Computed values

1. GeSi$_{11}$ in Pmm2: r²SCAN lowest optical phonon frequency at Γ (imaginary shown as negative) 98.13 1/cm
2. GaAlSb$_2$ in P$\bar{4}$m2: MACE-MPA-0 (machine-learned potential) V/N 29.8 Å³ per atom
3. MoSi7C8 in R3m, at 2 GPa: BLYP calculated energy gap 0.00 eV
4. YSc$_2$In$_2$N$_5$ in Immm: HSEsol calculated energy gap 1.96 eV
5. Ba2SrO3 in P-3m1, at 2 GPa: SevenNet-l3i5 (machine-learned potential) V/N 20.0 Å³ per atom
6. SnGe$_3$O$_8$ in Cmmm, -1.5% uniaxial strain along [001]: PBE0@PBE calculated energy gap 3.47 eV
7. TaNb$_7$N$_8$ in P2/m: MACE-MPA-0 (machine-learned potential) compression modulus 287 GPa
8. Y3Sc2Al2N7 in R3m, -1.5% biaxial strain in the (0001) plane: DFT-LDA (remark: doubtful: the gap is so narrow that the bands may be crossed or inverted) calculated energy gap 0.07 eV
9. Sn$_3$GeSi$_2$N$_8$ in Pm, +2% uniaxial strain along [001]: SevenNet-0 (machine-learned potential) V/N 14.0 Å³ per atom
10. ZrTiC2 in Pmmn: GGA-PBEsol electronic DOS in a window of about ±0.2 eV centered on the Fermi energy 0.151 states/eV per atom
11. ZnSnAsSb in R3m, +1% uniaxial strain along [1-100]: GGA-PBEsol unit-cell parameter a 4.286 angstrom, unit-cell parameter c 21.15 angstrom, density ρ 5.676 g cm⁻³, average nearest-neighbour interatomic distance 2.584 angstrom, smallest first-neighbour distance of arsenic 2.486 angstrom, d$_{max}$ from As to its first coordination shell 2.593 angstrom
12. Ta$_5$TiN$_3$ in Cm: r²SCAN heat of formation -1.14 eV/atom
13. PbSiO$_3$ in R32: GGA-PBE V/N 12.1 Å³ per atom [observed: PbSiO3 (P2/c): volume = 14.93 Å³/atom (diffraction)]
14. HgCdSeTe in R3m: PET-MAD-S 1.6 (machine-learned potential) V/N 32.3 Å³ per atom
15. MoB2 in P63/mmc: GGA-PBEsol lowest optical phonon frequency at Γ (imaginary shown as negative) 203.5 1/cm
16. BaAl$_2$PbO$_6$ in P4/mmm: r²SCAN V/N 11.2 Å³ per atom
17. Y$_2$ScAlN$_4$ in R$\bar{3}$m, +1.5% biaxial strain in the (10-10) plane: r²SCAN V/N 12.5 Å³ per atom
18. K2PtC2 in P-3m1, +3% biaxial strain in the (11-20) plane: PET-OMat-S (machine-learned potential) (remark: without LO-TO splitting) maximum zone-center phonon frequency (no LO-TO splitting) 1729 1/cm [observed: unstrained K2PtC2 (P-3m1): highest zone-centre phonon = 1840 cm⁻¹ (powder, Raman)]
19. Ti3CoSi8 in Pm-3m, on the lattice of CoNi3Si8: DFT-LDA electronic DOS in a window of about ±0.4 eV centered on the Fermi energy 0.575 states/eV per atom
20. WTe$_2$ in R3m: r²SCAN+rVV10 calculated energy gap 1.06 eV [observed: WTe2 (6-layer polytype, Pmn21): band gap = 0.03 eV (film, doped, 2 layers, 10 K, ARPES)]
21. Ba2HfZrO6 in P4/mmm: GGA-PBE compression modulus 152 GPa
22. TiSn$_2$SSe$_5$ in P3m1, +3% uniaxial strain along [11-20]: PET-OMat-S+D3(BJ) (machine-learned potential) V/N 23.9 Å³ per atom
23. B20 CoSi in P2$_1$3, -1.5% biaxial strain in the (001) plane: PET-MAD-S 1.6 (machine-learned potential) E$_{strain}$ 6.110 meV per atom, direction-averaged in-plane stress σ$_{ip}$ (positive for tension) -6.424 GPa
24. B$_4$P$_2$AsSb in Pmm2, +2% uniaxial strain along [001], other dimensions held: PBEsol0 calculated energy gap 1.94 eV
25. InLiO in P4/mmm, -0.75% biaxial strain in the (001) plane: GGA-PBEsol calculated energy gap 0.00 eV
26. ZrS$_2$ in P2$_1$/c, +0.75% uniaxial strain along [001]: GGA-PBEsol hole conductivity effective mass (directional harmonic mean) 0.428 m₀, E$_{strain}$ 0.191 meV per atom, σ (uniaxial, tension positive) 0.482 GPa
27. TiNbO$_4$ in P$\bar{4}$m2: WC total magnetic moment per atom 0.15 Bohr magnetons per atom
28. Ge$_2$SSe in Pmn2$_1$, +1.5% biaxial strain in the (010) plane: rev-vdW-DF2 (remark: doubtful) hole conductivity effective mass (directional harmonic mean) 0.589 m₀
29. YLaSi$_2$O$_7$ in C2: MACE-MPA-0 (machine-learned potential) (remark: without LO-TO splitting) maximum zone-center phonon frequency (no LO-TO splitting) 982 1/cm
30. HfMoN2F2 in P-4m2: revPBE total magnetic moment per atom 0.33 Bohr magnetons per atom
31. LiSbO$_2$ in P3m1, at 4 GPa: PBE+D3 V/N 14.2 Å³ per atom
32. SnS$_2$, sheet, +3% biaxial strain in its plane: PET-MAD-S 1.6 (machine-learned potential) lowest optical phonon frequency at Γ (imaginary shown as negative) 188.3 1/cm